formula	symmetry	case	functional	calculated smallest direct gap [eV]	measured
(100) β-Ga2O3 surface	-	thickness t = 6.0 Å	PW91	2.228	bulk Ga2O3 (β, C2/m): smallest direct gap = 4.9 eV (ARPES)
(11-20) LaAgF4 surface	R-3m, No. 166	thickness t = 4.1 Å	HSE06@PBE	5.499	-
SnGeO4	-	(001) film, about 8 Å thick ({101} on the underlying tetragonal axes)	HSE06	2.538	-
β-Si3N4	P63/m	(0001) surface, 5.8 Å film	PBE+D3	2.303	bulk Si3N4 (Fd-3m): band gap = 5.05 eV